First-principles data

| Compound | Symmetry | Case | Functional | Remark | Result | experiment |
|---|---|---|---|---|---|---|
| decomposition of surface-bound MoOI to surface-bound MoO and iodine adatom on Mo(110) | - | - | rev-vdW-DF2 | this method missed its lab check | ETS − EIS, with the adsorbed reactant as initial state 0.33 eV | - |
| Ti(N(CH3)2)2Cl2 adsorbed on Si-terminated C54-TiSi2(111) | - | - | detailed balance with unit sticking on rev-vdW-DF2 | this method missed its lab check on binding energies | log10 of the desorption rate constant in s⁻¹ at 200 °C 3.9; log10 of the desorption rate constant in s⁻¹ at 300 °C 6.9; log10 of the desorption rate constant in s⁻¹ at 400 °C 8.9 | - |
| CH3CH2CH3* → CH3CH2CH2* + H* step on ruthenium/silicon-terminated CsCl-type RuSi(110) | - | - | harmonic transition-state theory on rev-vdW-DF2 | this method missed its lab check on barriers | decadic logarithm of the forward rate coefficient in s⁻¹ at 200 °C 1.7; decadic logarithm of the forward rate coefficient in s⁻¹ at 300 °C 3.4; decadic logarithm of the forward rate coefficient in s⁻¹ at 400 °C 4.7; log10(k_rev/s⁻¹) at 300 °C, per site at unit coverages 8.3; log10 of the reactive sticking probability at 300 °C -8.8 | - |
| dissociative ionization of gaseous Ir(NH3) by electron impact yielding Ir⁺ + NH3 + 2 e⁻ | - | - | B2GP-PLYP-D3(BJ)//ωB97X-D3(BJ) | not checked against measurements; spin-contaminated; a ground state's spin is unsure | 0 K thermochemical threshold energy 9.80 eV | - |
| B-Ta2O5 | C2/c | Mo on Ta's site | r2SCAN | - | shortest Mo–O bond length, q = 0 1.73 Å; displacement of Mo from the lattice site in charge state 0 0.04 Å; shortest Mo–O bond length, q = -1 1.85 Å; displacement of Mo from the lattice site in charge state -1 0.07 Å; shortest Mo–O bond length, q = -2 1.95 Å; displacement of Mo from the lattice site in charge state -2 0.11 Å | - |
| in-layer C interstitial defect in free-standing ML 2H-MoS2 | - | - | rev-vdW-DF2 | the same atoms are lower as another defect; not checked against measurements | binding energy of the free neutral atom to the sheet (positive if bound) 3.11 eV | - |
| free-standing HfO2 slab (parent phase: polar orthorhombic Pca21, orientation: (001), cation layers: 6) | - | 1 N on O sites at the positive face and as many added H⁺ at the negative face per 26 Å² cell, polar c axis | r2SCAN+rVV10 | not checked against measurements | mean bond length of N bound to 4 cations (inside the film) 2.13 Å; mean Bader charge of N bound to 4 cations (inside the film) -1.64 e | - |
| vacancy-compensated 12.5 cation% Y-doped ZrO2 in the polar Pca21 structure (3.12% of O sites vacant, dopants grouped on neighbouring cation sites) | - | unclamped Zr28Y4O62 supercell, homogeneous polarization inversion via centrosymmetric Pbcm, O shifting across the cation planes | r2SCAN+rVV10 | the polar phase is strongly distorted | volume per cation at the transition state 34.03 Å3; calculated band-gap energy (at the transition state) 3.68 eV | - |
| GaInZnO4 | No. 160 | Al_{Zn}, ordered approximant, net defect charge +1 e, 1×10²⁶ defects/m³, e-ph scattering omitted | HSE06 (partly with r2SCAN force constants) + T-matrix and Boltzmann transport | the same calculation in r2SCAN missed its lab check on dopants that give free carriers; the defect's scattering is probably a little low; the real, disordered material conducts heat much less well | defect contribution to the mean phonon scattering rate at 0.5 THz 0.0080 ns⁻¹; defect contribution to the mean phonon scattering rate at 1 THz 0.13 ns⁻¹; defect contribution to the mean phonon scattering rate at 1.5 THz 0.77 ns⁻¹; defect contribution to the mean phonon scattering rate at 2 THz 3.1 ns⁻¹; defect contribution to the mean phonon scattering rate at 3 THz 21 ns⁻¹; defect contribution to the mean phonon scattering rate at 4 THz 37 ns⁻¹ | - |
| In3Ni2 | No. 164 | - | r2SCAN | - | unit-cell edge length a 4.3838 Å; c 5.289 Å | a = 4.39 Å (experimental value quoted from a crystallographic compilation) |
| α-BeO | - | Si_{O} | r2SCAN with HSE06 band edges | the host's gap may be too narrow | (+/0) level relative to the valence band maximum 4.96 eV; (+/0) level's depth below the conduction band minimum 4.60 eV; (0/-) level relative to the valence band maximum 5.89 eV; (0/-) level's depth below the conduction band minimum 3.67 eV; (-/2-) level relative to the valence band maximum 6.71 eV; (-/2-) level's depth below the conduction band minimum 2.85 eV | - |
| initially clean rutile SnO2(110) with 0.8 O atoms per nm² each replaced by 2 Cl atoms | - | reaction O(surface) + 2 HCl(g) → 2 Cl(surface) + H2O(g), lateral cell area of 1.29 nm² | (RPA+rSE)@PBEsol//r2SCAN+rVV10 | not checked against measurements; sensitive to the slab's thickness | mean ΔE_rxn from zero up to this coverage -1.89 eV | - |